r2SCAN meta-GGA gives LaTaN2O (space group #46) a low-frequency dielectric constant of 173.0. Measurements on LaTaN2O (alloy, C2/m) find a static permittivity of 200.
DFT (PBEsol) predicts that two-layer pseudowollastonite (calcium metasilicate) ((001) biaxial strain, ε = +1%) has a low-frequency dielectric constant of 10.8. As measured, unstrained CaSiO3 (α, C2/c) has a static permittivity of 6.82 (ceramic, at microwave frequency).
r2SCAN meta-GGA gives Zn4SSe3 (space group #156) ((0001) biaxial strain, ε = -1.5%) a low-frequency dielectric constant of 8.9.
r2SCAN meta-GGA predicts that InAl3P3As (space group Pmm2) (at 1.5 GPa) has a low-frequency dielectric constant of 10.2.
DFT (PBEsol) predicts that LaTlSTe (space group #160) has a low-frequency dielectric constant of 20.0.
r2SCAN+D3(BJ) gives TiGeSi2O8 (space group Immm) (+0.8% biaxial strain in the (001) plane) a low-frequency dielectric constant of 20.2.
r2SCAN meta-GGA gives Na2ScBiS4 (space group #10) a low-frequency dielectric constant of 21.6.
DFT (PBEsol) predicts that CdZn3S4 (space group #38) (+1.6% (001) biaxial strain, out-of-plane dimension fixed) has a low-frequency dielectric constant of 9.8.
r2SCAN+D3(BJ) predicts that zirconium silicate (ZrSiO4) (space group #141) has a low-frequency dielectric constant of 12.2. As measured, it has a static permittivity of 12 (tetragonal).
DFT (PBEsol) gives Cd2SeS (space group #65) (remark: doubtful) a low-frequency dielectric constant of 9.7.
r2SCAN meta-GGA gives CdMg2Te3 (space group #9) a low-frequency dielectric constant of 8.2.
r2SCAN meta-GGA predicts that YCuSnSe2S (space group #9) (+2.4% (100) biaxial strain, out-of-plane dimension fixed) has a low-frequency dielectric constant of 21.0.
r2SCAN+D3(BJ) predicts that Cu2ScInW4O16 (space group #5) (remark: doubtful) has a low-frequency dielectric constant of 19.0.
r2SCAN meta-GGA predicts that LiTaIrAl (space group F-43m) (+1.5% biaxial strain in the (001) plane) has a low-frequency dielectric constant of 32.0.
r2SCAN meta-GGA gives KAlSe2 (space group #5) a low-frequency dielectric constant of 7.5.
r2SCAN meta-GGA gives wurtzite boron nitride (+1.12% [1-100]/[11-20] shear strain) a low-frequency dielectric constant of 6.9. Experimentally, unstrained BN (phase not stated) has a static permittivity of 7.1.